TaWN2 (Imm2) was studied in DFT (PBEsol), where its density of states within about 0.2 eV of the Fermi level equals 0.352 states/eV per atom and its mean Fermi velocity equals 5.413 10⁵ m/s.

cubic SbO2 (Fm-3m) was studied in DFT (PBEsol), where its density of states within about 0.2 eV of the Fermi level equals 0.488 states/eV per atom, its mean Fermi velocity equals 3.741 10⁵ m/s and its energy relative to the C2/c structure equals 352.0 meV/atom.

Within DFT (PBEsol), cubic YH2 (Fm-3m) (lattice fixed to that of LaH2) is found to have a density of states within about 0.2 eV of the Fermi level of 0.281 states/eV per atom and a mean Fermi velocity of 5.539 10⁵ m/s.

1T-PtTe2 (at 1.5 GPa) was studied in PBE+D3(BJ), where its density of states within about 0.2 eV of the Fermi level equals 0.416 states/eV per atom, its Drude plasma energy (mean over directions) equals 5.170 eV, its Drude plasma energy (in the basal plane) equals 5.429 eV, its Drude plasma energy (along c) equals 4.606 eV, its resistivity times mean free path, ρλ (mean over directions) equals 14.85 10⁻¹⁶ Ω m² and its resistivity times mean free path, ρλ (in the basal plane) equals 13.79 10⁻¹⁶ Ω m². In experiments on PtTe2 (P-3m1), the plasma energy is 3.43 eV (in the basal plane, at 10 K, from infrared reflectivity, on a single crystal). In experiments on PtTe2 (P-3m1) at ambient pressure, the plasma energy is 3.43 eV (in the basal plane, 10 K, Drude-Lorentz fit to infrared conductivity).

Within DFT (PBE), tetragonal VWO5 (I4mm) is found to have a density of states within about 0.2 eV of the Fermi level of 0.316 states/eV per atom.

Within DFT (PBE), tetragonal In2NSb (P-4m2) (remark: doubtful) is found to have a density of states within about 0.2 eV of the Fermi level of 0.421 states/eV per atom.

Within rev-vdW-DF2, Ga2Se2Te (R3m) (on the lattice of Sb2Se2Te) (remark: doubtful) is found to have a density of states within about 0.2 eV of the Fermi level of 0.437 states/eV per atom.

La3Al (Pm-3m) was studied in r2SCAN meta-GGA, where its density of states within about 0.2 eV of the Fermi level equals 1.250 states/eV per atom and its mean Fermi velocity equals 3.361 10⁵ m/s.

Within PBE+D3(BJ), trigonal VSn2S6 (P-3m1) (+1% (0001) biaxial strain) is found to have a density of states within about 0.2 eV of the Fermi level of 0.340 states/eV per atom, a spin polarisation near the Fermi level of 84.51 %, a largest spin moment on one atom of 1.135 μB, an energy relative to the unstrained cell of 1.945 meV/atom and a mean in-plane stress, positive in tension of 1.327 GPa.

Within MS2, tetragonal IrCuAl2 (P4/mmm) (lattice fixed to that of CoCuAl2) is found to have a density of states within about 0.2 eV of the Fermi level of 0.242 states/eV per atom and a mean Fermi velocity of 7.724 10⁵ m/s.

orthorhombic MnFePd3Ni3 (Pmmm) was studied in BLYP, where its density of states within about 0.2 eV of the Fermi level equals 0.681 states/eV per atom, its spin polarisation near the Fermi level equals -42.27 % and its largest spin moment on one atom equals 3.646 μB.

Within revPBE, a 2D slab of CoRhS2Br2 is found to have a density of states within about 0.2 eV of the Fermi level of 0.288 states/eV per atom.